Calculated properties

When a sheet of niobium disulfide (NbS₂) is calculated with r2SCAN (remark: without LO-TO splitting), the highest-frequency Γ mode without LO–TO splitting is 390 cm-1. We ran PBE on Fe₂AlB₂ MAB phase and found that its longest Al–neighbour distance in the first coordination sphere is 2.274 Å. We ran rev-vdW-DF2 on β-H₂CoO₂ and found that its spin polarisation in the vicinity of the Fermi level is -99.88 % and its maximum site-projected spin moment is 2.612 Bohr magnetons. When cubic perovskite cesium cadmium fluoride in Pm3̄m, cubic (biaxially strained by -2.4% in the (001) plane, cell otherwise fixed) is calculated with PBE, the electron band mass is 0.41 m_0. When GaAlNP in P3m1 (-2.4% uniaxial strain along [11-20]) is calculated with PET-OMat-S (machine-learned potential) (remark: without LO-TO splitting), the highest-frequency Γ mode without LO–TO splitting is 642 cm-1. We ran PBE on In₄GaP₅ in Imm2, orthorhombic and found that its average volume per atom is 25.4 Å3/atom. When Ca₃PbS in Pm3̄m, cubic (at p = 1 GPa) is calculated with PW91 (remark: doubtful: differences from other cells or methods may come from unequal k-meshes, smearings or other settings), the bulk modulus is 42 GPa. We ran PET-OMat-S (machine-learned potential) on V2TaNbC4 in C2/m and found that its average volume per atom is 10.2 Å3/atom. We ran PBEsol on SbGa₂AlN₄ in P3m1, trigonal and found that its crystal density is 5.700 g/cm3, its nearest-neighbor distance averaged over all atoms is 1.963 Å, its length of lattice vector a is 3.190 Å, its cell length c is 11.38 Å and its ⟨dNN⟩ (Sb site, 4-fold coordination) is 2.306 Å. When Ti₃Pb in P6₃/mmc, hexagonal (biaxially strained by +3.6% in the (0001) plane, cell otherwise fixed) is calculated with EAM (force field), the E_strain is 23.62 meV per atom and the average in-plane normal stress (+ tensile, − compressive) is 4.058 GPa. When InGa₃Sb₄ in P4̄3m, cubic ((111) biaxial strain, ε = -2.25%) is calculated with B3LYP (remark: doubtful: the run may have ended in a false, metastable or unconverged electronic or spin state), the computed bandgap is 0.60 eV. As measured, unstrained Ga0.75In0.25Sb (alloy, F-43m) has a band gap of 0.5 eV (polycrystal, 300 K, electrical and optical). We ran PBE on lutetium (Lu) in P6₃/mmc, hexagonal and found that its average volume per atom is 28.9 Å3/atom. When it is measured, the volume is 29.69 Å³/atom (diffraction). We ran PBE on Sn₂STe in Cm, monoclinic (ε_[100] = -1%, uniaxial) and found that its E_strain is 0.375 meV per atom and its axial stress under uniaxial loading (tensile positive) is -0.282 GPa. We ran PBE on MgAg3 in P63/mmc and found that its computed bandgap is 0.00 eV. We ran PBE+D3(BJ) on W₃MoSe₈ in Pmm2, orthorhombic ((010) biaxial strain, ε = -2%) and found that its E_strain is 12.34 meV per atom and its average in-plane normal stress (+ tensile, − compressive) is -4.996 GPa. We ran PBEsol on W₄Ti₃ in I4mm, tetragonal and found that its crystal density is 12.98 g/cm3, its nearest-neighbor distance averaged over all atoms is 2.647 Å, its length of lattice vector a is 2.647 Å, its cell length c is 32.09 Å and its ⟨dNN⟩ (Ti site, 12-fold coordination) is 2.858 Å. When Zn5S3Se2 in R3m is calculated with r2SCAN, the computed minimum direct band gap is 2.042 eV. We ran r2SCAN on tin carbide (SnC) in P6₃mc, hexagonal (at p = 4 GPa) and found that its average volume per atom is 15.6 Å3/atom. We ran PBEsol on Cd6S4SeTe in P3m1 and found that its heat of formation is -0.56 eV atom⁻¹. We ran PBE on Sn₇Ge₃C₂ in P3m1, trigonal and found that its crystal density is 5.169 g/cm3, its nearest-neighbor distance averaged over all atoms is 2.454 Å, its length of lattice vector a is 4.334 Å, its cell length c is 21.19 Å and its C-site bond distance averaged over the first neighbor shell is 2.102 Å. When TiBiSc₂O₆ in R32, rhombohedral is calculated with MACE-MPA-0 (machine-learned potential), the lowest Γ-point phonon frequency excluding acoustic modes (imaginary reported as negative) is -285.1 cm-1. We ran PBEsol on Cd₃PbS₃Se in P3m1, trigonal and found that its average volume per atom is 27.6 Å3/atom. When Sc₃InN₄ in P4/mmm, tetragonal (ε_[100] = -1%, uniaxial) is calculated with LDA, the computed minimum direct band gap is 0.170 eV. When SiCO₄ in Cmmm, orthorhombic is calculated with PBE+D3(BJ), the electron band mass is 0.54 m_0.